Simulation summary

formula & symmetry & case & measured & method & remark & highest zone-center phonon frequency [cm-1] \\
\hline
Hg2 Pt1 Zn3 & P4/mmm, #123 & - & - & HISS & without LO-TO splitting & 173 \\
Ca1 K2 S4 Zr1 & P2/m, #10 & - & - & HSE06 hybrid DFT & without LO-TO splitting & 312 \\
Ge7 S2 Se1 Te4 & R3m, #160 & - & - & PET-MAD-S 1.6 (machine-learned potential) & without LO-TO splitting & 250 \\
Hg1 Mg3 S4 & Cmmm, #65 & +5.4% [100]/[010] shear strain & - & HSE06 hybrid DFT & without LO-TO splitting & 320 \\
In1 Pd1 Pt1 Y1 & F-43m, #216 & - & - & DFT (PBEsol) & without LO-TO splitting & 179 \\
Al4 In1 N2 P3 & R3m, #160 & (10-10)-plane biaxial strain: +3% & - & SevenNet-l3i5 (machine-learned potential) & without LO-TO splitting & 640 \\
Zr$_2$CSn MAX phase & - & - & - & r2SCAN meta-GGA & without LO-TO splitting & 551 \\
vanadium diboride & R-3m, #166 & ε_[0001] = -1.6%, uniaxial & - & r2SCAN meta-GGA & without LO-TO splitting & 983 \\
wurtzite ZnO & P63mc & -3% biaxial strain in the (10-10) plane, other dimensions held & ZnO (P63mc): highest zone-centre phonon = 552 cm⁻¹ (the silent B1 mode, at 10 K, by inelastic neutron scattering, on a single crystal) & HSE06 hybrid DFT & without LO-TO splitting & 587 \\
C6N6O3 & P63/m & at 4 GPa & - & MACE-MPA-0+D3(BJ) (machine-learned potential) & without LO-TO splitting & 2234 \\
Sc2Pd2PBiO2 & P4mm & - & - & r2SCAN meta-GGA & without LO-TO splitting & 549 \\
H4 S1 Y2 & R-3m, #166 & - & - & r2SCAN meta-GGA & without LO-TO splitting & 1262 \\